Simulation summary

Ca2AgGa5 (space group Cmcm) was studied in PBEsol, where its computed E_gap equals 0.00 eV.
Within r²SCAN, MgY₄AuZn₂ (space group R-3m, #166) is found to have a lattice constant a of 5.123 Å and a length of lattice vector c of 25.14 Å.
Neutral antisite Se on the Ni sublattice (10-fold site) in a sheet of Ni₅AlSe₂ (32-atom cell) was studied in r²SCAN, where its distance between the outermost atomic planes equals 6.808 Å, its mean outward relaxation of the nearest neighbours around the defect equals 0.123 Å and its maximum host-atom displacement equals 0.599 Å.
Within r2SCAN+D3(BJ), SbP5 (space group Cm) is found to have a computed occupied-unoccupied gap of 0.062 eV.
Within r²SCAN, the (100) surface of PdAgO₂ (space group C2/m, #12) (11.5 Å film) is found to have a conduction band minimum below the vacuum level of 3.93 eV.
The (10-10) surface of CaIrSn (space group P-62m, #189) (18.6 Å film) was studied in MS0, where its density of states within about 0.2 eV of the Fermi energy equals 0.460 states/eV per atom.
Within HISS+SOC, the (11-20) surface of BaRh₂Zn (space group R3m, #160) (10.9 Å film) (remark: doubtful: it includes the strain energy of another functional's geometry) is found to have a specific surface energy of 1.12 J m-2.
Y₂GaTe (space group R-3m, #166) was studied in r²SCAN, where its computed E_gap equals 0.00 eV.
TiSn₂Se₆ (space group C2/m, #12) was studied in r2SCAN+D3(BJ), where its mean interlayer d-spacing equals 6.155 Å.
The (010) surface of α-OsP₄ (18.7 Å film) was studied in HISS (remark: doubtful: it includes the strain energy of another functional's geometry), where its specific surface energy equals 1.88 J m-2.
CaScHf₂N₄ (space group Imma, #74) was studied in PET-MAD-S 1.6 (machine-learned potential) (remark: without LO-TO splitting), where its top zone-centre optical mode equals 642 cm^-1.
In the lab, MoO3 (Pnma) shows a band gap of 3.2 eV (orthorhombic alpha-MoO3). Within HISS, alpha-MoO3 (space group Pnma) is found to have a computed maximum gap around the Fermi energy of 3.659 eV and a computed occupied-unoccupied gap of 3.659 eV.
Within HISS, FePd2Au (space group P4/mmm) is found to have a maximum site-projected spin moment of 3.523 Bohr magnetons.
The (11-20) surface of BaSrPtSi (space group R3m, #160) (8.5 Å film) was studied in HSE06, where its density of states within about 0.2 eV of the Fermi energy equals 0.725 states/eV per atom.
Within MS-PBEl, Rh substituting for W in D019 WIr3 (space group P63/mmc) (1 in 6) (remark: doubtful: it includes the strain energy of another functional's geometry) is found to have a substitution energy of 1.90 eV.
SrCuFe₂F₈ (space group Cmmm, #65) was studied in r²SCAN, where its computed E_gap equals 0.00 eV.
Within HSE06, K₂CdGeSe₄ (space group I-42m, #121) is found to have a volume per atom of 28.4 Å³/atom.
Within r2SCAN+SOC, the (110) surface of MoRhPt (space group I4mm) (9.7 Å film) is found to have a specific surface energy of 2.74 J m-2.
Measurements on bulk TaTe2 (C2/m) find a band gap of 0 eV (metallic, no gap). A 2D sheet of 1T-TaTe₂ (space group P-3m1, #164) (2 layers) was studied in N12, where its computed E_gap equals 0.00 eV.
Within r²SCAN, the (100) surface of D0a TiCu₃ (4.3 Å film) is found to have a density of states within about 0.2 eV of the Fermi energy of 0.938 states/eV per atom.
A film, in (110) orientation, of ScSbSe (about 11 Å thick (on the ordered crystal's own axes), with Y for the outermost Sc) was studied in LDA, where its density of states within about 0.2 eV of the Fermi energy equals 0.412 states/eV per atom.
Within rVV10, Hf₃S₂SeTe₃ (space group P31m, #157) is found to have a bulk modulus K of 32 GPa.
Ga replacing Si (site 7 of 8) in ordered Si₀.₅Ge₀.₃₁₂₅Sn₀.₁₈₇₅ (space group Cm, #8) (1 in 16) was studied in LDA, where its density of states within about 0.4 eV of the Fermi energy equals 0.098 states/eV per atom.
Within PBEsol, a neutral Pt self-interstitial in BaPt₂Al₂ (space group P4/nmm, #129) (30-atom cell) is found to have a density of states within about 0.4 eV of the Fermi energy of 0.514 states/eV per atom.
Cl substituting for Se (site 2 of 3) in HfZrSSe3 (space group P2/m) (1 in 12) was studied in r2SCAN+D3(BJ), where its lattice constant a equals 6.440 Å, its b equals 3.720 Å, its length of lattice vector c equals 12.27 Å, its ⟨dNN⟩ (dopant site, 3-fold coordination) equals 2.670 Å and its per-atom volume change ΔV/V0 equals -0.985 %.
Rb₂Hg₄ScAlTe₈ (space group P222, #16) was studied in r²SCAN, where its harmonic mean of the directional hole effective masses equals 1.215 m0 and its ΔH_mix relative to RbHg₂ScTe₄ (I222) and RbHg₂AlTe₄ (I222) equals 2.327 meV per atom.
Within r²SCAN, NbTi₃O₈ (space group C2/m, #12) is found to have a lattice constant a of 9.320 Å, a b of 5.960 Å and a length of lattice vector c of 4.660 Å.
The (11-20) surface of MgScPd4Sn2 (space group R-3m) (11.4 Å film) was studied in HSE06 (remark: doubtful: it includes the strain energy of another functional's geometry), where its specific surface energy equals 1.10 J m-2.
Within HSE06, the (101) surface of Zn2GeTe4 (space group I-42m) (16.0 Å film) is found to have an average nearest-neighbor distance of 2.596 Å, a slab thickness between the outermost nuclei of 15.11 Å and a closest atom–atom distance of 2.543 Å.
ordered In₀.₂₅Ga₀.₇₅Se (space group Pm-3m, #221) was studied in rSCAN, where its density of states within about 0.4 eV of the Fermi energy equals 0.355 states/eV per atom.
Within SOGGA, the (101) surface of Sc₂Sb (space group P4/nmm, #129) (11.0 Å film) is found to have a density of states within about 0.2 eV of the Fermi energy of 1.449 states/eV per atom.
The (010) surface of ordered InP₀.₈Sb₀.₂ (space group Imm2, #44) (10.6 Å film) was studied in HSE06, where its computed smallest valence-to-conduction band gap at the same k-point equals 1.090 eV.